When tetragonal lithium silver tantalum selenide (LiAg₂TaSe₄) (space group #82) ([100] axis strained uniaxially by -4.5%) is calculated with HSE06, the lattice constant c is 11.90 Å, the density is 5.714 g/cm³, the mean distance to the nearest neighbour is 2.488 Å, the shortest distance from Li to its first shell of neighbours is 2.553 Å, the longest distance from Li to its first shell of neighbours is 2.560 Å and the mean transverse strain is 1.844 %.
When tetragonal AuBiOSe (space group #129) is calculated with r2SCAN+rVV10 (remark: doubtful: it includes the strain energy of another functional's geometry), the formation energy is -0.6 eV per atom.
In the lab, Ta2O5 (Amm2) shows a band gap of 4.0 eV (powder, diffuse reflectance). When monoclinic tantalum oxide (Ta₂O₅) (space group #12) is calculated with evGW0@r2SCAN, the calculated band gap is 3.8 eV.
We ran PBEsol on orthorhombic ordered Ge₀.₅Si₀.₅O₂ (space group #43) (uniaxially strained by +3% along [001], zero transverse strain) and found that its mean electron effective mass is 0.49 electron masses.